Formula; Space group; System; Functional; Remark; Result; observed
NiAs-type MgTe; P6₃/mmc; under biaxial strain of +1.5% in the (0001) plane, other dimensions fixed; PBEsol; -; static k value 21; unstrained MgTe (β, wurtzite, P63mc): static permittivity 6.1
In₂Ga₃Sb₅; Imm2; -; r2SCAN; doubtful: the gap is so narrow that the bands may be crossed or inverted; calculated minimum vertical band gap 0.102 eV; Ga0.6In0.4Sb (alloy, F-43m): band gap 0.4 eV (polycrystal, 300 K, electrical and optical)
SnPb₂Si; R3m; -; HISS; -; electronic density of states near the Fermi level (within about 0.4 eV) 0.093 states/eV per atom; -
TiMoReS₆; Cm; at 4.5 GPa; rVV10; -; atomic volume 17 Å³/atom; -
Pd₅CdP; P4/mmm; constrained to the Pd₅GaP lattice; PBEsol; -; electronic density of states near the Fermi level (within about 0.2 eV) 0.351 states/eV per atom; -
Mo4Al3Pt; Cmm2; -; LDA; doubtful: it includes the strain energy of another functional's geometry; E_form -0.2 eV atom⁻¹; -
RbSc₂Cl₇; Cmmm; -3% (001) biaxial strain; PBEsol; -; atomic volume 24 Å³/atom; -
Zr₂Si; I4/mcm; -1.6% (001) biaxial strain; mBEEF; -; "electronic density of states near the Fermi level (within about 0.2 eV) 0.509 states/eV per atom; elastic strain energy 8.646 meV/atom; mean biaxial stress (tension positive) -4.293 GPa"; -
PbSn4Se5; R-3m; -; BEEF-vdW; -; wavenumber of the lowest-lying optical phonon at the Brillouin zone centre (negative if imaginary) -49.69 1/cm; -
NiPdIn₄; P4/mmm; -; HSE06; without LO-TO splitting; ω_max(Γ) 182 1/cm; -
Al₄PAs₃; P4̄m2; -; PBEsol; -; E_form -0.5 eV atom⁻¹; -
ZrSnSe₃Te; P3m1; -; HSE06; doubtful: it includes the strain energy of another functional's geometry; E_form -0.9 eV atom⁻¹; -
BaCdGa₂Al; I4̄m2; -; PBEsol; -; "electronic density of states near the Fermi level (within about 0.2 eV) 0.301 states/eV per atom; polycrystalline shear modulus in the Voigt-Reuss-Hill approximation 37.64 GPa; Hill Young's modulus EH 91.90 GPa; C11 95.57 GPa; C12 25.54 GPa; C13 40.14 GPa"; -
scheelite-type LuVO₄; -; -; r2SCAN; -; "polycrystalline shear modulus in the Voigt-Reuss-Hill approximation 66.73 GPa; Hill Young's modulus EH 176.4 GPa; C11 278.9 GPa; C12 134.6 GPa; C13 106.0 GPa"; -
SiWO₅; C2/c; -; B1WC; -; calculated bandgap 3.8 eV; -
PbSnSe₂; P4/mmm; -; PBEsol; -; atomic volume 27 Å³/atom; -
ZrNi3Si2; P6/mmm; -; AM05; -; net magnetic moment μ 0.0 μB/atom; -
MgGaAlSeSTe₂; P1; -; AK13; -; conduction-band effective mass 0.71 m_e; -
bcc V; -; under uniaxial strain of -0.75% in the [111] direction; r²SCAN+rVV10; doubtful: the average over energy may be far from the value at the Fermi level itself, and can even change the other way; electronic density of states near the Fermi level (within about 0.2 eV) 1.671 states/eV per atom; -
GaAlSb₂; R3m; -; WC; doubtful: it includes the strain energy of another functional's geometry; E_form -0.1 eV atom⁻¹; -
Ba₃SiO; Imma; at 1.5 GPa; PBEsol; without LO-TO splitting; ω_max(Γ) 327 1/cm; -
Mg₂AgPd₂Sn; C2/m; -; PET-MAD-S 1.6 (machine-learned potential); -; atomic volume 17 Å³/atom; -
BN; P6̄m2; uniaxial [0001] strain of +1.5%, laterally clamped; r²SCAN+rVV10; -; calculated minimum vertical band gap 5.083 eV; BN (hexagonal layered, P63/mmc): smallest direct gap 6.36 eV (film, 300 K, photocurrent excitation spectroscopy)
MgZn₃O₄; Cmcm; -; PBEsol; -; E_form -1.7 eV atom⁻¹; -